Computed values

## orthorhombic BiCuO5V [No. 19]
HSE06 results
calculated band gap: 3.05 eV

## monoclinic O17Sc4Si5Sr [No. 11]
r2SCAN0 results
calculated band gap: 7.70 eV

## tetragonal BiCa4F10LiS2Sr [No. 107]
r2SCAN+rVV10 results
calculated band gap: 1.12 eV

## tetragonal Ag3AsS4 [No. 121]
HSE06 results
calculated band gap: 1.60 eV

## beta-CCuNS [No. 186]
HSE06 results
calculated band gap: 3.50 eV
experiment: band gap = 3.6 eV

## rhombohedral O12WY6 [No. 148]
HSE06 results
calculated band gap: 4.56 eV

## SrPb3Se4 [Pm-3m]
HSE06 results
calculated band gap: 0.84 eV

## tetragonal C4Sc3 [No. 87]
r2SCAN results
calculated band gap: 0.00 eV

## tetragonal AgInTe2 [No. 122]
HSE06 results
calculated band gap: 0.95 eV
experiment: band gap = 0.96 eV

## hexagonal OSc [No. 187]
r2SCAN results
calculated band gap: 0.51 eV

## trigonal AgAlP2S6 [No. 163]
HSE06+D3 results
calculated band gap: 2.99 eV

## orthorhombic H2O2Zn [No. 19]
HSE06 results
calculated band gap: 4.91 eV